We ran SCC-DFTB (tight binding) on beta-tin Si and found that its mean atomic volume is 16.6 Å³ per atom. When Si (Fd-3m) is measured, the volume is 20.02 Å³/atom (diffraction).